DFT results

Compound; Symmetry; Case; Theory; Remark; Result; lab value
CCuNb₂; P6₃/mmc; -; SevenNet-l3i5 (machine-learned potential); -; lowest zone-center optical phonon frequency (negative if imaginary) 67.01 cm-1; -
MoN₆Zr₅; P-6m2; -; WC; doubtful: it includes the strain energy of another functional's geometry; heat of formation -1.81 eV atom⁻¹; -
O₃SnSr; C2/m; -; PBEsol; -; mean atomic volume 15.0 Å³/atom; O3SnSr (Pnma): volume 13.13 Å³/atom (diffraction)
HfSSe₂TeZr; P1; -; r2SCAN+D3(BJ); -; "highest Γ-point phonon frequency of the simulation cell 295.0 cm-1; energy of mixing ΔE_mix (reference states: Zr₂SSe₂Te and Hf₂SSe₂Te, both in space group Pm) 0.245 meV per atom"; -
rutile GeO₂; -; -; SG4; -; calculated min. direct gap 1.613 eV; band gap 4.68 eV (rutile)
bcc Ta; -; -; PBEsol; -; bulk resistivity at room temperature 12.6 μΩ-cm; resistivity 12.4 μΩ cm (bulk)
Mo₂NbSi₆; C222; -; r2SCAN+rVV10; -; mean atomic volume 13.7 Å³/atom; -
Au2AgCu2Sn; P-4m2; -; PET-OMat-S (machine-learned potential); -; "C11 72.16 GPa; C12 84.33 GPa; C13 79.10 GPa; C33 114.9 GPa; C44 17.71 GPa"; -
GaInS₂Se; Cmc2₁; -; rVV10; -; heat of formation -0.66 eV atom⁻¹; -
Zr3RuZn2; P4/mmm; -; PBEsol+SOC; -; near-Fermi-level density of states (DOS, window half-width ≈ 0.2 eV) 0.460 states/eV per atom; -
Pt₃Ta; Fmmm; -; r2SCAN; -; mean atomic volume 15.6 Å³/atom; Pt3Ta (Pmmn): volume 15.39 Å³/atom (diffraction)
Ag₂PbSe₂; P-3m1; -; vdW-DF2; without LO-TO splitting; highest optical phonon frequency at Γ 138 cm-1; -
VMoSSe3; P3m1; -; HSE06+D3(BJ); -; magnetic moment 0.17 μB/atom; -
tetragonal zircon BiO₄V; -; -; PBEsol; -; highest Γ-point phonon frequency of the simulation cell 861.8 cm-1; -
BaH₆IrNa; F-43m; -; r2SCAN; -; "lowest zone-center optical phonon frequency (negative if imaginary) 102.0 cm-1; direction-averaged optical dielectric constant 3.474; n_∞ (orientational average) 1.864; optical birefringence (extraordinary minus ordinary) 0.000"; -
Ca₂CuInS₄; I-42m; -; vdW-DF; -; calculated band gap E_g 0.94 eV; -
Ni2AgGa2; P-3m1; -; PBEsol+DMFT; -; calculated band gap E_g 0.00 eV; -
ordered Rb₀.₅Li₀.₅Br; P4/nmm; -; LDA; -; directionally averaged hole effective mass (harmonic mean) 0.727 m0; -
Nb3TiCN2; Imm2; -; HSE06; -; mean atomic volume 11.7 Å³/atom; -
Al₉HfNbTa; Fmm2; -; PBEsol; -; "near-Fermi-level density of states (DOS, window half-width ≈ 0.4 eV) 0.247 states/eV per atom; arithmetic mean of the Voigt and Reuss shear moduli 102.7 GPa; E_VRH 242.9 GPa; isotropic Poisson ratio (VRH) 0.183; polycrystalline P-wave velocity 6.639 km s⁻¹; polycrystalline transverse sound velocity 4.135 km s⁻¹"; -
InNi₃Sn₂; P6/mmm; -1.5% biaxial strain in the (0001) plane; PBEsol; -; calculated band gap E_g 0.00 eV; -
Ga₂Hf₃N₂Nb; P3m1; -; BEEF-vdW; -; mean atomic volume 15.3 Å³/atom; -
ordered Ta₀.₅Nb₁.₅Se; P4mm; +1.5% biaxial strain in the (001) plane; HSE06+D3(BJ); -; mean atomic volume 17.5 Å³/atom; -
AgInTe2; I-42d; at 1 GPa; PBEsol; -; mean atomic volume 32.3 Å³/atom; AgInTe2 (I-42d) at ambient pressure: volume 33.02 Å³/atom (diffraction)
C₄HfNbV₂; P2/m; -; PET-OMat-S (machine-learned potential); -; heat of formation -0.56 eV atom⁻¹; -
BaCuBi; P-6m2; -; LDA; without LO-TO splitting; highest optical phonon frequency at Γ 164 cm-1; -
PtSe₈SnZr₂; P3m1; +2% biaxial strain in the (0001) plane; BEEF-vdW; -; mean atomic volume 28.0 Å³/atom; -
Cd₃Cl₄HgTl₄; I-42m; +2.4% biaxial strain in the (001) plane; PET-OMat-S (machine-learned potential); without LO-TO splitting; highest optical phonon frequency at Γ 103 cm-1; -
AlGaO₈V₂; Cm; -; HSE06; -; "highest Γ-point phonon frequency of the simulation cell 1018 cm-1; energy of mixing ΔE_mix (reference states: AlVO₄ and GaVO₄, both in space group C2/m) 5.532 meV per atom"; -
AlN; P4₂/mnm; at 12 GPa; r2SCAN; without LO-TO splitting; highest optical phonon frequency at Γ 882 cm-1; AlN (F-43m): highest zone-centre phonon 646 cm⁻¹ (film, infrared spectroscopic ellipsometry)
B2 CoGa; Pm-3m; at 9 GPa; SG4; -; mean atomic volume 11.0 Å³/atom; CoGa (Pm-3m) at ambient pressure: volume 11.98 Å³/atom (diffraction)
zinc-blende InSb; F-43m; +3% biaxial strain in the (001) plane, other dimensions held; HSE06; -; calculated band gap E_g 0.00 eV; unstrained InSb (sphalerite, F-43m): band gap 0.17 eV (300 K, direct)